DFT results

Task: estimate the GGA-PBE result for tungsten mononitride (space group #216).
Answer: volume 12.8 Å³/atom
In experiments on WN (P-6m2), the volume is 10.23 Å³/atom (diffraction).

Q: What does GGA-PBEsol give for WRuO4 (space group #113) (remark: doubtful: the gap is so narrow that the bands may be crossed or inverted)?
A: The theoretical smallest direct gap is 0.109 eV.